In3Ga2P4As (Imm2) by DFT-HSE06 => formation energy per atom -0.4 eV atom⁻¹
Cu2ZnAsS4 (I-42m) by PET-OMAD-S (machine-learned potential) => lowest zone-center optical phonon frequency (negative if imaginary) 76.59 cm^-1
Ta2AsP (Imm2) by DFT-PBEsol => formation energy per atom -0.8 eV atom⁻¹
H2Sb2ZrO6 (P-3m1) by DFT-r2SCAN => directionally averaged hole effective mass (harmonic mean) 2.647 m0
NbCoSi (F-43m) by PBEsol+DMFT => largest long-lived d-shell local moment in the paramagnetic state 0.067 Bohr magnetons, largest instantaneous d-shell magnetic moment 1.715 Bohr magnetons
LiNbS3 (R3c) by r2SCAN0 => calculated energy gap 2.3 eV
RuAl3 (Pmmn), on the lattice of AgAl3 by vdW-DF-C09 => density of states within about 0.2 eV of the Fermi energy 0.634 states/eV per atom
Ni5AgSn2 (Amm2) by DFT-r2SCAN => electron-phonon coupling constant λ 0.190, conduction-electron mean free path at 300 K 10.16 nm
Mg2GeO4 (P-3m1) by SevenNet-l3i5 (machine-learned potential) => elastic stiffness constant C44 58.93 GPa, Poisson's ratio from the Hill-averaged bulk and shear moduli 0.269, vL (polycrystal) 6.963 km/s, shear sound speed (polycrystalline) 3.915 km/s, Debye temperature from elastic constants 576.6 K [observed: Mg2GeO4 (Pnma): longitudinal speed of sound 7.4 km/s (polycrystal, 98.3% dense, 293 K, ultrasonic); Mg2GeO4 (olivine structure, Pnma): transverse speed of sound 4.22 km/s (polycrystal, bulk density 3.97 g/cm3)]
Cd2Zn4SOTe4 (C2) by DFT-PBEsol (remark: without LO-TO splitting) => highest Γ-point phonon frequency 367 cm^-1
CuIn5 (P4/mmm), cell parameters taken from AuIn5 by DFT-PBEsol => average distance from each atom to its closest neighbor 3.049 Å, average distance from the Cu site to its 12 nearest neighbors 2.980 Å
Cd2Al2O5 (Ima2) by DD-r2SCANH => calculated direct band gap 3.712 eV
Au2SbTe (P-6m2), cell parameters taken from Cu2SbTe by WC => density of states within about 0.2 eV of the Fermi energy 0.319 states/eV per atom
In3AlAs4 (R3m), cell parameters taken from In3AlP4 by DFT-PBEsol => calculated energy gap 0.6 eV
InAlP2 (Pmn2_1) by DFT-r2SCAN (remark: without LO-TO splitting) => highest Γ-point phonon frequency 429 cm^-1
Pb2CdSe2Te (P3m1) by BEEF-vdW => effective mass of electrons 0.21 m0
Mn2Pb3Se2Te3 (R3m) by DFT-r2SCAN (remark: not the ground state) => formation energy per atom -0.6 eV atom⁻¹
Si3Ge2Sn (I-4m2), -1.2% [001] uniaxial strain by OFR2 => calculated energy gap 0.2 eV
ZnGa2STe2Se (P1) by rev-vdW-DF2 => volume 27 A^3/atom
C49 TiSi2 (Cmcm) by DFT-r2SCAN (remark: without LO-TO splitting) => highest Γ-point phonon frequency 475 cm^-1
Ca3Ta2O8 (R-3m) by DD-RSH-CAM => calculated energy gap 7.3 eV
Ga2Al2As3Sb (Cmm2) by DFT-PBEsol (remark: without LO-TO splitting) => highest Γ-point phonon frequency 357 cm^-1
Cs2KNaOI2 (Immm) by DFT-r2SCAN (remark: without LO-TO splitting) => highest Γ-point phonon frequency 273 cm^-1
Cu3Al (I4/mmm) by DFT (LDA) => lowest zone-center optical phonon frequency (negative if imaginary) 166.3 cm^-1
Sc6As2PS3 (C2/m) by PET-MAD-S 1.6 (machine-learned potential) => shear sound speed (polycrystalline) 3.814 km/s, Debye temperature from elastic constants 472.4 K
Ga2PSb (Pmn2_1) by PET-OMAD-S (machine-learned potential) => volume 24 A^3/atom
Mg6CdZn (I4/mmm) by LAK => density of states within about 0.2 eV of the Fermi energy 0.347 states/eV per atom
MoAgNi2 (I-4m2), cell parameters taken from MoRuNi2 by DFT-PBEsol => density of states within about 0.2 eV of the Fermi energy 1.048 states/eV per atom, ⟨vF⟩ 2.291 10⁵ m/s, largest on-site spin moment 0.000 Bohr magnetons, ħω_p (directional average) 3.642 eV, ab-plane unscreened plasma frequency 4.149 eV, ωp ∥ c 2.318 eV
Ta2V2W3 (R-3m) by DFT-PBEsol => lowest zone-center optical phonon frequency (negative if imaginary) 131.9 cm^-1, phonon contribution to the basal-plane electrical resistivity at 300 K 10.22 uOhm cm, phonon-induced electrical resistivity in the c direction at 300 K 10.51 uOhm cm, electron-phonon coupling constant λ 0.487, conduction-electron mean free path at 300 K 6.590 nm
ZrRhPtAu (Pmmm) by MS-B86bl => calculated energy gap 0.0 eV
Rb2CdF4 (I4/mmm) by DFT (LDA) => formation energy per atom -2.8 eV atom⁻¹
α-germanium nitride, -2.4% [11-20] uniaxial strain by DFT-PBEsol => uniaxial stress σ (positive in tension) -5.612 GPa